DFT results

α-Pt2Si / DFT-r2SCAN / lowest ω_opt(Γ) (< 0 if imaginary) 136.4 cm⁻¹
orthorhombic Pb2AlTaO6 in Pmm2, orthorhombic / AM05 / calculated lowest direct band-gap energy E_dir 1.461 eV
SrAg4P2 in R-3m / DFT-HSE06 / average volume per atom 20 Å³/atom
4H-ZnS / r2SCAN+rVV10 / calculated bandgap 2.7 eV [measured: band gap = 3.85 eV (4H)]
orthorhombic CuIrSiS4 in Imma, orthorhombic / r2SCAN+D3(BJ) / calculated lowest direct band-gap energy E_dir 1.421 eV
tetragonal AuCu2In in P4/mmm, tetragonal / PET-MAD-S 1.6 (machine-learned potential) (remark: without LO-TO splitting) / highest phonon wavenumber at q = 0 (without LO–TO splitting) 185 cm⁻¹
wurtzite-kesterite Ag2ZnSnS4, +1.5% biaxial strain in the (001) plane, other dimensions held / PET-MAD-S 1.6 (machine-learned potential) / energy difference ΔE with respect to the unstrained lattice 4.041 meV per atom / average in-plane normal stress (+ tensile, − compressive) 1.791 GPa
monoclinic Mg3Te2S in Cc, monoclinic, at 1 GPa / r2SCAN+D3(BJ)-ATM / mean high-frequency relative permittivity 4.714 / isotropically averaged refractive index n(λ → ∞) 2.171
monoclinic Zr5W in C2/m, monoclinic / r2SCAN+SOC / average volume per atom 22 Å³/atom
orthorhombic Li2SrGeSe2S2 in Fmm2, orthorhombic / EV93 / mh* (harmonic average over directions) 0.849 m0
cubic Cs2LiTlCl6 in Fm-3m, cubic, +1% biaxial strain in the (001) plane / DFT-r2SCAN / lowest ω_opt(Γ) (< 0 if imaginary) 45.09 cm⁻¹ / mean high-frequency relative permittivity 3.169 / isotropically averaged refractive index n(λ → ∞) 1.780
trigonal TiMo2S4Se2 in P-3m1, trigonal / rVV10 (remark: without LO-TO splitting) / highest phonon wavenumber at q = 0 (without LO–TO splitting) 392 cm⁻¹
monoclinic LiO8 in C2/m, monoclinic / BEEF-vdW / average volume per atom 11 Å³/atom
cubic Mg3CdTe4 in P-43m, cubic, -1.5% uniaxial strain along [111] / DFT-PBEsol / average volume per atom 33 Å³/atom
cubic Sr3CaO4 in Pm-3m, cubic, +0.5% uniaxial strain along [001] / DFT-r2SCAN (remark: without LO-TO splitting) / highest phonon wavenumber at q = 0 (without LO–TO splitting) 348 cm⁻¹
rhombohedral Lu2In2GaN5 in R-3m, rhombohedral / DFT-r2SCAN / ρ_calc 9.739 g/cm³ / nearest-neighbor distance averaged over all atoms 2.296 Å / length of lattice vector a 3.290 Å / lattice constant c 39.25 Å / mean Lu-site bond distance (CN = 6) 2.324 Å
rhombohedral Ca2GeI6 in R-3m, rhombohedral / DFT (LDA) / CBM effective mass 0.32 m0
orthorhombic Pd3InSn2 in Cmmm, orthorhombic / DFT-HSE06 / near-Fermi-level density of states (DOS, window half-width ≈ 0.4 eV) 0.241 states/eV per atom
PbCdSnS3 in P3m1, +1.5% biaxial strain in the (0001) plane, other dimensions held / DFT-HSE06 / nearest-neighbor distance averaged over all atoms 2.825 Å / distance from sulfur to the closest atom in its first coordination shell 2.713 Å / largest S–ligand distance in the first coordination shell 3.081 Å
monoclinic Na2YBiO4 in P2/m, monoclinic / DFT-r2SCAN / average volume per atom 14 Å³/atom
rhombohedral LaFBrI in R3m, rhombohedral / r2SCAN+D3(BJ) / E_f -3.1 eV per atom
cubic MnPd3 in Pm-3m, cubic, on the lattice of MnNi3 / DFT-PBEsol / lowest ω_opt(Γ) (< 0 if imaginary) 246.9 cm⁻¹
cubic CuAl3 in Pm-3n, cubic / TM / calculated bandgap 0.0 eV
rhombohedral MgZn3STe3 in R3m, rhombohedral / DFT-PBEsol / CBM effective mass 0.12 m0
HfZrSnTe6 in P3m1 / DFT-HSE06 / near-Fermi-level density of states (DOS, window half-width ≈ 0.2 eV) 0.129 states/eV per atom
Hg2Mg2Se3Te in P-4m2, +1.6% biaxial strain in the (100) plane / DFT-PBEsol (remark: doubtful: the gap is so narrow that the bands may be crossed or inverted) / calculated lowest direct band-gap energy E_dir 0.061 eV
Sc2HfCu2 in P-3m1, on the lattice of Sc2HfIr2 / DFT-HSE06 / calculated bandgap 0.0 eV
tetragonal Cd3Zr in P4/mmm, tetragonal / DFT-PBEsol / calculated bandgap 0.0 eV
BaTiN2 in P4/nmm / DFT-PBEsol / elastic stiffness coefficient c33 138.7 GPa / elastic stiffness coefficient c44 35.77 GPa / Poisson's ratio from the Hill-averaged bulk and shear moduli 0.310 / longitudinal sound velocity vl (polycrystalline) 5.634 km/s / transverse elastic wave velocity in the polycrystal 2.955 km/s / Debye temperature (elastic) 393.6 K
A15 Ti3Sb / PET-OMat-S (machine-learned potential) / average volume per atom 18 Å³/atom [measured: volume = 17.76 Å³/atom (diffraction)]
tetragonal ZrHf3N4 in I4/mmm, tetragonal / DFT-PBEsol (remark: without LO-TO splitting) / highest phonon wavenumber at q = 0 (without LO–TO splitting) 525 cm⁻¹
orthorhombic Ti3Ag5 in Amm2, orthorhombic / SevenNet-l3i5 (machine-learned potential) / E_f 0.1 eV per atom